Simulation summary

At the BEEF-vdW level, Al$_{2}$C in No. 164 shows a volume per atom of 12.3 Å³ per atom. According to PET-OMAD-S+D3(BJ) (machine-learned potential), CdCa$_{3}$O$_{4}$ in No. 47 ((001)-plane biaxial strain: -1%) has a volume per atom of 12.8 Å³ per atom. According to r2SCAN, WC-type MoN in No. 187 has a volume per atom of 10.1 Å³ per atom. In experiments on MoN (P63mc), the volume is 10.01 Å³/atom (diffraction). According to PBEsol+D3, Au$_{4}$KCs$_{3}$ in No. 221 has a volume per atom of 37.5 Å³ per atom. According to PBEsol, Sr$_{3}$SiO$_{5}$ in No. 215 has a volume per atom of 15.6 Å³ per atom. When Sr3SiO5 (P4/ncc) is measured, the volume is 14.32 Å³/atom (diffraction). At the HSE06 level, ZnNb$_{2}$ in No. 129 shows a volume per atom of 17.1 Å³ per atom. According to LDA, RhPt2Al3 in P4/mmm has a volume per atom of 13.7 Å³ per atom. According to PBEsol, AgCuV2O4 in P-6m2 has a volume per atom of 10.8 Å³ per atom. At the PET-OMAD-S (machine-learned potential) level, TiZrBi in I4/mmm shows a volume per atom of 21.7 Å³ per atom. At the rVV10 level, SnPbCdO2Cl2 in Cm shows a volume per atom of 21.7 Å³ per atom. At the SevenNet-0 (machine-learned potential) level, HfGe2 in P6222 shows a volume per atom of 17.8 Å³ per atom. In the lab, HfGe2 (Cmcm) shows a volume of 18.03 Å³/atom (diffraction). At the rigid-ion Morse (force field) level, ZrSiO$_{4}$ in No. 125 shows a volume per atom of 9.9 Å³ per atom. In the lab, ZrSiO4 (I41/amd) shows a volume of 10.97 Å³/atom (diffraction).